Calculated properties

When NaBiZrTiO6 [Cm, #8] is calculated with DFT-PBE, the enthalpy of formation is -2.45 eV atom⁻¹.

We ran rev-vdW-DF2 on AuInSeTe [R3m, #160] (remark: doubtful: it includes the strain energy of another functional's geometry) and found that its enthalpy of formation is -0.14 eV atom⁻¹.

We ran PBE+D3(BJ) on a 2D sheet of ordered In0.75Ga0.25Se [Cm, #8] (1 layer) and found that its enthalpy of formation is -0.42 eV atom⁻¹.

When a 2D sheet of GeSSe [P3m1, #156] (1 layer) is calculated with DFT (LDA), the enthalpy of formation is -0.19 eV atom⁻¹.

Experimentally, OsO2 (P42/mnm) has a formation enthalpy of -70.4 kcal/mol, or -1.02 eV/atom (298 K). We ran MACE-MPA-0 (machine-learned potential) on osmium(IV) oxide [P4_2/mnm, #136] and found that its enthalpy of formation is -1.06 eV atom⁻¹.

When Fe5Co4Ni [Cmmm, #65] is calculated with DFT-PBEsol, the enthalpy of formation is 0.00 eV atom⁻¹.

Experimentally, Pt2Al3 (P-3m1) has a formation enthalpy of -475 kJ/mol (quoted from the de Boer and Pretorius compilations). When Pt2Al3 [P-3m1, #164] is calculated with PET-OMat-S (machine-learned potential), the enthalpy of formation is -1.00 eV atom⁻¹.

We ran PBEsol+D3(BJ) on In3AlGa2Se6 [Cm, #8] (remark: doubtful: it relaxed to a cell whose proportions differ from the given one's by over 8%) and found that its enthalpy of formation is -0.51 eV atom⁻¹.

We ran DFT (LDA) on ordered K2LiAs0.5P0.5 [Amm2, #38] and found that its enthalpy of formation is -0.47 eV atom⁻¹.

We ran AM05 on Mg2TiGeO6 [R3, #146] (remark: doubtful: it includes the strain energy of another functional's geometry) and found that its enthalpy of formation is -2.50 eV atom⁻¹.

We ran PET-OMat-S (machine-learned potential) on In3Al2P5 [R3m] and found that its enthalpy of formation is -0.36 eV atom⁻¹.

When CaZnF4 [Cmmm, #65] is calculated with PET-MAD-S 1.6 (machine-learned potential), the enthalpy of formation is -3.37 eV atom⁻¹.